First-principles data

Formula  Space group  Case  Theory  Remark  Result  experiment
tetragonal PbCO4  P4/nbm  -  r²SCAN  doubtful: it includes the strain energy of another functional's geometry  formation enthalpy -0.8 eV per atom  -
orthorhombic As2O5  Cmmm  -  MACE-MPA-0 (machine-learned potential)  -  average volume per atom 12 Å³ per atom  As2O5 (P212121): volume 12.07 Å³/atom (diffraction)
orthorhombic VCoSi  Pnma  +3.38% shear, axes [001] and [010]  PBEsol  -  mean NN distance 2.292 Å; minimum distance from Co to its nearest neighbors 2.203 Å; longest Co bond length in the first coordination shell 2.257 Å  -
orthorhombic CdHgPCl  Pmm2  under biaxial strain of +2.4% in the (010) plane  PBE  -  calculated VBM–CBM gap 1.0 eV  -
tetragonal InAlSb2  P-4m2  -  LDA  -  average volume per atom 31 Å³ per atom  -
beta-Si3N4  -  +2% (10-10) biaxial strain, out-of-plane dimension fixed  GFN1-xTB (tight binding)  -  directionally averaged hole effective mass (harmonic mean) 1.722 m_e; strain energy E_s 12.55 meV/atom; mean in-plane stress (negative in compression) 8.506 GPa  -
rhombohedral BaMgC2O6  R-3m  under biaxial strain of +0.75% in the (10-10) plane  PBE+D3  -  directionally averaged hole effective mass (harmonic mean) 1.919 m_e  -
orthorhombic YAl2N3  Cmc2_1  -  PBE  -  calculated direct gap E_g,dir 2.463 eV  -